HfTiSSe3 (P3m1), at 1.5 GPa | rVV10 | lowest q = 0 optical phonon frequency ν_opt (minus sign if imaginary) 30.78 cm-1
Cs4Ca4SbPAs2 (I4mm) | r²SCAN (remark: doubtful) | hole effective mass m_h* harmonically averaged over directions 1.495 m_0
Ti4C2GeCd (P-6m2) | PBEsol+DMFT | largest local d moment surviving at long times in the paramagnet 0.096 Bohr magnetons | largest instantaneous d-shell magnetic moment 1.567 Bohr magnetons | quasiparticle mass renormalization 1.113
CaCu2AlS4 (I-42m) | GGA-PBEsol | C44 22.41 GPa | isotropic Poisson ratio (VRH) 0.342 | longitudinal acoustic velocity (polycrystalline average) 5.295 km/s | polycrystalline shear wave velocity 2.592 km/s | Debye characteristic temperature from elastic data 330.0 K
CoPt2Ni (P2/m), +2.4% biaxial strain in (001), no Poisson relaxation | HSE | theoretical band gap 0.00 eV
Fr2AgGaF6 (Fm-3m) | HSE03 | theoretical minimum direct band gap 4.560 eV | modulus of rigidity (Hill average) 7.45 GPa | Young's modulus (Voigt–Reuss–Hill average) 21.06 GPa | C11 42.94 GPa | C12 39.62 GPa | C44 17.65 GPa
MgPbS2 (C2/m) | MS1 | E_f -0.95 eV/atom
CsRbN3I (P4212) | rMS-RPBEl | average volume per atom 33.7 Å^3/atom
NaCd2AlS4 (I-42m) | DD-RSH-CAM | theoretical minimum direct band gap 3.844 eV
SrPdO3 (C2/m), (010)-plane biaxial strain: +2% | r²SCAN (remark: without LO-TO splitting) | highest Γ-point phonon frequency 610 cm-1
Cd4ZnSe5 (I-4m2) | Stillinger-Weber (force field) | average volume per atom 26.6 Å^3/atom
PtCu3 (C2/m), at the lattice parameters of PtAu3 | HSE | lowest q = 0 optical phonon frequency ν_opt (minus sign if imaginary) 42.01 cm-1
W2Co (Cmmm) | r²SCAN | density ρ 16.87 g cm⁻³ | mean nearest-neighbour distance 2.575 angstrom | unit-cell edge length a 3.908 angstrom | unit cell dimension b 11.86 angstrom | c 3.626 angstrom | ⟨d⟩ from the Co site to its 8 NNs 2.620 angstrom
Y2CuZnAs2O2 (P-4m2) | MACE-MPA-0 (machine-learned potential) (remark: without LO-TO splitting) | highest Γ-point phonon frequency 468 cm-1
CsK2I3 (P-3m1), on the lattice of RbK2I3 | SCAN | theoretical band gap 4.49 eV
Ca2AgZn3 (R-3m) | r2SCAN+SOC | electronic DOS in a window of about ±0.2 eV centered on the Fermi energy 0.469 states/eV per atom
CoPdNi2N (P4/mmm) | MACE-MPA-0 (machine-learned potential) (remark: not the ground state) | modulus of rigidity (Hill average) 76.38 GPa | Young's modulus (Voigt–Reuss–Hill average) 202.9 GPa | C11 307.5 GPa | C12 135.4 GPa | C13 148.9 GPa | C33 292.6 GPa
LaScGa2 (P4/mmm) | r²SCAN | density ρ 5.977 g cm⁻³ | mean nearest-neighbour distance 2.997 angstrom | unit-cell edge length a 3.550 angstrom | c 7.126 angstrom | ⟨d⟩ from the Ga site to its 13 NNs 3.218 angstrom
Pb7Se5Te2 (R-3m) | r2SCAN+rVV10 | average volume per atom 30.4 Å^3/atom
LiSr2NSe (P4/mmm), at the lattice parameters of LiSr2NTe | r2SCAN-L | theoretical minimum direct band gap 0.537 eV
CuAlS2 (P63/mmc), +1.2% [11-20] uniaxial strain | GGA-PBEsol | average volume per atom 18.4 Å^3/atom; vs experimental value: unstrained CuAlS2 (I-42d): volume = 18.57 Å³/atom (diffraction)
KCoTe2 (R3m) | PET-OMat-S (machine-learned potential) | modulus of rigidity (Hill average) 19.34 GPa | Young's modulus (Voigt–Reuss–Hill average) 49.38 GPa | C11 69.49 GPa | C12 23.39 GPa | C13 22.70 GPa | C33 56.25 GPa
BaZrSb2O8 (P-3m1) | HSE06+BSE | E_B of the lowest-lying direct exciton 1.281 eV | lowest dipole-allowed exciton energy 3.182 eV | n at 589 nm including e–h interaction 1.947
Ti4GaPb (P-6m2) | PET-MAD-S 1.6 (machine-learned potential) | average volume per atom 17.6 Å^3/atom